Compound  Space group  Case  Theory  Result  experiment
VCr3  Immm  -  BEEF-vdW  average volume per atom 11.9 Å³ per atom  -
CrB-type NiB  -  +6.75% shear strain between [100] and [010]  r2SCAN  density of states N(E) averaged over approximately E$_{F}$ ± 0.2 eV 0.275 states/eV per atom; average Fermi velocity 4.856 10⁵ m/s; strain energy E$_{s}$ 15.52 meV/atom; shear stress σ$_{s}$ 9.358 GPa  -
orthorhombic Ti$_{2}$ZrGeO$_{8}$  Pmmm, no. 47  -  PBEsol  average volume per atom 10.8 Å³ per atom  -
tetragonal ordered Hg$_{0.8}$Cd$_{0.2}$S  I-4m2, no. 119  -  PBEsol  average volume per atom 25.2 Å³ per atom  -
tetragonal SnCdK$_{2}$S$_{4}$  I-4, no. 82  at 0.5 GPa  mBEEF  average volume per atom 29.1 Å³ per atom  -
tetragonal InV$_{2}$  I4/mmm, no. 139  +1.5% uniaxial strain along [001]  PBEsol  basal-plane resistivity due to electron-phonon scattering at 300 K 11.86 μΩ cm; c-axis electron-phonon resistivity at 300 K 82.34 μΩ cm; electron-phonon coupling constant λ 0.263; electron MFP at 300 K 7.444 nm  -
CuCrSe2  R3m  -  PBEsol  average volume per atom 18.4 Å³ per atom  volume = 18.89 Å³/atom (diffraction)
RhIn2  Cmc21  -  MACE-MPA-0 (machine-learned potential)  enthalpy of formation -0.29 eV/atom  -